* LiAsF$_{6}$ (R-3, rhombohedral), neutral F self-interstitial, calculated in a cell of 32 atoms: HSE06@PBE (remark: doubtful) theoretical widest gap near the Fermi level 4.456 eV
* layered hexagonal AlN, S-for-N substitution, 1 out of 24: DFT (LDA) theoretical widest gap near the Fermi level 2.963 eV, theoretical gap between filled and empty levels 0.000 eV; vs experiment: undoped AlN (P63mc): band gap 6.19 eV (7 K)
* GeSi$_{2}$O$_{6}$ (C2, monoclinic): DFT-PBEsol theoretical widest gap near the Fermi level 4.692 eV, theoretical gap between filled and empty levels 4.692 eV
* Sc$_{2}$GaN$_{3}$ (Immm, orthorhombic): DFT-PBEsol theoretical widest gap near the Fermi level 0.759 eV, theoretical gap between filled and empty levels 0.759 eV
* LaGaO$_{3}$ (Imma, orthorhombic): DFT (r2SCAN) theoretical widest gap near the Fermi level 4.192 eV, theoretical gap between filled and empty levels 4.192 eV; vs experiment: LaGaO3 (orthorhombic perovskite, Pnma): band gap 4.4 eV
* WMoTe$_{2}$SSe (P1, triclinic), neutral Mo on the W site (site 2 of 2), calculated in a cell of 24 atoms: rev-vdW-DF2 theoretical widest gap near the Fermi level 0.666 eV, theoretical gap between filled and empty levels 0.666 eV
* TaNbO$_{5}$ (Pm, monoclinic), Cl-for-O substitution (next to 2 Ta), 1 out of 20: DFT (r2SCAN) theoretical widest gap near the Fermi level 2.379 eV, theoretical gap between filled and empty levels 0.000 eV
* MgSc$_{2}$Se$_{4}$ (I4$_{1}$/amd, tetragonal), Cu-for-Mg substitution, 1 out of 4: DFT-PBEsol theoretical widest gap near the Fermi level 0.687 eV, theoretical gap between filled and empty levels 0.000 eV; vs experiment: undoped MgSc2Se4 (Fd-3m): band gap 2.3 eV (powder, optical absorption)
* Sn$_{4}$Si$_{3}$GeO$_{16}$ (Imm2, orthorhombic): HSE06+D3(BJ) theoretical widest gap near the Fermi level 3.288 eV, theoretical gap between filled and empty levels 3.288 eV
* SnGeO$_{4}$ (Pmn2$_{1}$, orthorhombic): hybrid DFT (HSE06) theoretical widest gap near the Fermi level 2.505 eV, theoretical gap between filled and empty levels 2.505 eV
* Hg$_{4}$Te$_{3}$Se (P-43m, cubic): hybrid DFT (HSE06) theoretical widest gap near the Fermi level 0.208 eV, theoretical gap between filled and empty levels 0.208 eV
* GaAlO$_{3}$ (R32, rhombohedral), F-for-O substitution (site 2 of 2), with 8.33% fluorine: DFT-PBE theoretical widest gap near the Fermi level 2.921 eV, theoretical gap between filled and empty levels 0.000 eV; vs experiment: GaAlO3 (alloy, R-3c): band gap 6.45 eV (film, XPS energy-loss onset)
* Mo$_{2}$SSe$_{3}$ (P3m1, trigonal), -0.75% biaxial strain in the (0001) plane: hybrid DFT (HSE06) theoretical widest gap near the Fermi level 1.204 eV, theoretical gap between filled and empty levels 1.204 eV
* WMoS$_{4}$ (P-6m2, hexagonal), Sb-for-Mo substitution, 1 out of 4: DFT (LDA) theoretical widest gap near the Fermi level 0.398 eV, theoretical gap between filled and empty levels 0.000 eV; vs experiment: undoped WMoS4 (alloy, P63/mmc): band gap 1.4 eV (photoluminescence at ambient conditions)
* hexagonal La2O3 (P-3m1): HSE06+D3(BJ)-ATM theoretical widest gap near the Fermi level 5.357 eV, theoretical gap between filled and empty levels 5.357 eV; vs experiment: band gap 6.0 eV (indirect, approximate)
* ScAlO$_{3}$ (R32, rhombohedral): B3LYP theoretical widest gap near the Fermi level 6.515 eV, theoretical gap between filled and empty levels 6.515 eV